compound  space group  case  method  remark  result  experiment
Se3Te2  Cc, monoclinic  +2.4% isotropic strain within the (001) plane  HSE06+D3(BJ)  -  computed min. direct gap 1.736 eV  Te0.4Se0.6 (alloy, P3121): band gap 1.25 eV (film, transmittance and reflectance)
GeGaBiSe  P3m1, trigonal  cell parameters taken from GeGaSbSe  HSE06+D3(BJ)  -  computed min. direct gap 0.349 eV  -
MgVSbO6  Cm, monoclinic  -  PBEsol  -  formation energy from the elements -2.1 eV/atom  -
ZrTaSe2Te2  P-3m1, trigonal  P = 1 GPa  r2SCAN+rVV10+SOC  -  DOS within ~0.2 eV of EF 0.463 states/eV per atom  -
Fe5PtPdNi  Immm, orthorhombic  -  GAM  -  DOS within ~0.4 eV of EF 0.868 states/eV per atom; near-EF spin polarization -68.61 %; maximum site-projected spin moment 2.931 μ_B  -
NiAuCu2In8  I4/mmm, tetragonal  -  MS-PBEl  doubtful  DOS within ~0.4 eV of EF 0.374 states/eV per atom  -
magnesium hexafluorozirconate  P4/mmm, tetragonal  P4/mmm configuration, 67% heteroatomic pairs  r2SCAN  -  cell volume per atom 16 A^3/atom  -
Mg3Nb2S8  C2/m  -  SevenNet-l3i5 (machine-learned potential)  -  cell volume per atom 23 A^3/atom  -
chalcopyrite zinc tin arsenide  -  -1.5% isotropic strain within the (001) plane  r2SCAN  -  strain-induced change in total energy 3.693 meV per atom; mean in-plane stress (negative in compression) -1.537 GPa  -
RbAmO2F2  R-3m, rhombohedral  +2.25% isotropic strain within the (11-20) plane  r2SCAN  -  magnetization M 0.7 Bohr magnetons per atom  -
C8H12N4  P-1  at 2 GPa  rVV10  without LO-TO splitting  highest phonon wavenumber at q = 0 (without LO–TO splitting) 3103 cm-1  -
LaHO2  P21/m, monoclinic  -  r2SCANh  -  computed band gap 5.2 eV  -
B2CSe  I-42d  -  HSE06  -  formation energy from the elements 0.0 eV/atom  -
Li2HgSiS3Se  Cc  -  r2SCAN  -  cell volume per atom 22 A^3/atom  -
C3H20N4S10  Fmm2, orthorhombic  P = 1.5 GPa  PBE0  -  computed min. direct gap 3.233 eV  -
Hf8NiGe3  P422, tetragonal  -  r2SCAN  -  lattice parameter a 6.563 Å; length of lattice vector c 5.241 Å; crystal density 12.54 g/cc; avg. NN distance rNN 2.723 Å; minimum first-shell distance around Hf 2.774 Å; maximum distance from Hf to its first-shell neighbors 3.549 Å  -
Mg2TaPt4Si3  P-4m2, tetragonal  -  r2SCAN  -  Hill-averaged shear modulus GH 35.21 GPa; polycrystalline Young's modulus (Hill) 98.61 GPa; elastic stiffness coefficient c11 196.3 GPa; elastic stiffness coefficient c12 137.7 GPa; elastic stiffness coefficient c13 136.8 GPa; elastic stiffness coefficient c33 289.8 GPa  -
potassium pentafluoromanganate(III)  P4/mmm, tetragonal  -  PET-OMat-S (machine-learned potential)  not the ground state  elastic stiffness coefficient c44 2.88 GPa; Poisson's ratio νH in the Hill approximation 0.342  -
ferric sulfide  P-31c, trigonal  -  PBEsol  -  DOS within ~0.4 eV of EF 0.935 states/eV per atom; near-EF spin polarization -30.15 %; maximum site-projected spin moment 0.810 μ_B; energy relative to the C2/m phase -139.8 meV per atom  -
ZrSeTe  C2/m, monoclinic  -  optB88-vdW  -  cell volume per atom 29 A^3/atom  -
V6PdPt  Pm-3, cubic  -  MACE-MPA-0 (machine-learned potential)  -  cell volume per atom 14 A^3/atom  -
BaSrP2F10  Imm2  on the lattice of BaSrB2F10  r2SCAN  -  computed band gap 4.4 eV  -
SeOI2  P21/m, monoclinic  cell parameters taken from SOI2  rev-vdW-DF2  -  hole conductivity effective mass (directional harmonic mean) 1.492 m₀; Hill-averaged shear modulus GH 10.54 GPa; polycrystalline Young's modulus (Hill) 26.01 GPa; Poisson's ratio νH in the Hill approximation 0.234  -
Sb4Te3  R-3m, rhombohedral  +1.8% shear, axes [11-20] and [0001]  r2SCAN  -  avg. NN distance rNN 3.006 Å; minimum first-shell distance around Sb 2.921 Å; maximum distance from Sb to its first-shell neighbors 3.185 Å  -